First-principles data

Crystal  Space group  Case  Functional  Remark  Result  expt.
SiGe  Fmmm  -  MS2  doubtful  volume 16.5 Å³ per atom  -
SrCo2P2  I4/mmm  (101) surface, 10.6 Å film  GGA-PBEsol  -  mean distance to the nearest neighbour 2.331 Å; distance between the film's outermost nuclei 9.585 Å; shortest distance between two atoms 2.090 Å  -
Rb2O  R-3m  (11-20) face, 10.7-Å-thick slab  GGA-PBE  -  mean distance to the nearest neighbour 2.633 Å; distance between the film's outermost nuclei 8.671 Å; shortest distance between two atoms 2.523 Å  -
WMoO4  -  Nb atom occupying a Mo lattice site in a sheet, site fraction 1/6  GGA-PBEsol  -  work function 6.60 eV  -
GeSi2N4  Pm  -  GGA-PBE  -  computed band gap 3.48 eV  -
GeSi7  C2/m  neutral Ge antisite on the Si site (site 1 of 7), 32-atom supercell  HSE  -  computed widest gap near the Fermi level 1.210 eV; computed gap between filled and empty levels 1.210 eV  -
Ge2Si3  Cm  -  GGA-PBEsol  -  lattice constant a 6.778 Å; lattice constant b 3.912 Å; lattice constant c 16.12 Å  -
La2HfTiO7  Imma  -  GGA-PBEsol  -  formation energy -3.55 eV per atom  -
NaZnSb  P4/nmm  (100) face, 6.7-Å-thick slab  GGA-PBE  -  mean distance to the nearest neighbour 2.839 Å; distance between the film's outermost nuclei 4.971 Å; shortest distance between two atoms 2.620 Å  -
LaYO3  R32  Ba atom occupying an Y lattice site, site fraction 1/6  GGA-PBEsol  -  substitution energy 4.26 eV  -
FeSi-type RuSi  P213  (001) face, 11.7-Å-thick slab  GGA-PBE  -  work function 4.62 eV  -
MgCdZn2S4  R3m  (11-20) surface, 3.9 Å film  GGA-PBEsol  -  electron affinity 3.45 eV  -
hexagonal LaCl3  -  (0001) face, 4.4-Å-thick slab  GGA-PBE  -  ionization potential 8.25 eV  -
WSeTe  -  neutral Se monovacancy in a sheet, 36-atom supercell  r²SCAN  doubtful  electron affinity 4.27 eV  -
rutile SnO2  P42/mnm  -  LDA  -  computed band gap 0.72 eV  band gap 3.6 eV (tetragonal)
ScZn3  P63/mmc  (0001) face, 4.4-Å-thick slab  PET-MAD-S 1.6 (machine-learned potential)  -  surface energy 1.30 J/m²  -
ZrTiSi2  Pmn21  (100) surface, 3.7 Å film  GGA-PBEsol  -  work function 4.08 eV  -
VMoC2  R-3m  (10-10) face, 4.3-Å-thick slab  vdW-DF-cx  doubtful: it includes the strain energy of another functional's geometry  surface energy 3.56 J/m²  -
InGaAs2  P3m1  -  GGA-PBE  -  computed gap between filled and empty levels 0.000 eV  -
Ag  Fm-3m  -  revTPSS  -  density of states within about 0.4 eV of the Fermi level 0.275 states/eV per atom; Drude plasma energy (mean over directions) 9.227 eV; resistivity times mean free path, ρλ (mean over directions) 8.342 10⁻¹⁶ Ω m²  plasma energy 9 eV
ScNbB2  Pmc21  -  GGA-PBE  -  density of states within about 0.4 eV of the Fermi level 0.531 states/eV per atom  -
BN  P-6m2  two-dimensional structure, 5 ML  r²SCAN+rVV10  doubtful: two programs disagree under rev-vdW-DF2  mean electron effective mass 0.50 electron masses  -
Ge2SiC  R3m  (11-20) surface, 5.3 Å film  PBE+D3(BJ)  -  work function 4.47 eV  -
CaCdGeP2  P63mc  Au atom occupying a Cd lattice site, site fraction 1/6  PBE+D3  doubtful  net spin moment of the cell 0.000 μB; largest spin moment on one atom 0.000 μB  -
GeSi2  C2/c  (001) face, H-terminated 12.9 Å slab  GGA-PBE  -  computed smallest direct gap 0.765 eV  -
1T-SnSe2  P-3m1  sheet, 1 layer  PBE+D3(BJ)  -  ionization potential 5.96 eV  -
MgZn3O4  P3m1  -  HSE06@PBE  -  computed band gap 3.01 eV  Mg0.25Zn0.75O (alloy, wurtzite, P63mc): band gap 3.8 eV (film, 300 K, optical absorption)
SnGe4C  P3m1  neutral Ge monovacancy (next to 4 Ge), 24-site supercell, all Δμ = 0 relative to the elemental phases  LAK  doubtful: it includes the strain energy of another functional's geometry  formation energy 0.48 eV  -
Al  -  -  GGA-PBEsol  -  lattice constant a 4.016 Å  a = 4.04 Å (fcc, 298 K)
GaAl2PAs2  P3m1  (11-20) surface, 4.0 Å film  GGA-PBEsol  -  surface energy 0.67 J/m²  -
tetragonal SrTiO3  I4/mcm  -  HSE03  -  computed widest gap near the Fermi level 3.231 eV; computed gap between filled and empty levels 3.231 eV  band gap 3.22 eV (perovskite, single crystal, 8 K, photoluminescence)
Ti2TaNbO8  Immm  -  optB88-vdW  -  net magnetic moment 0.07 μB per atom  -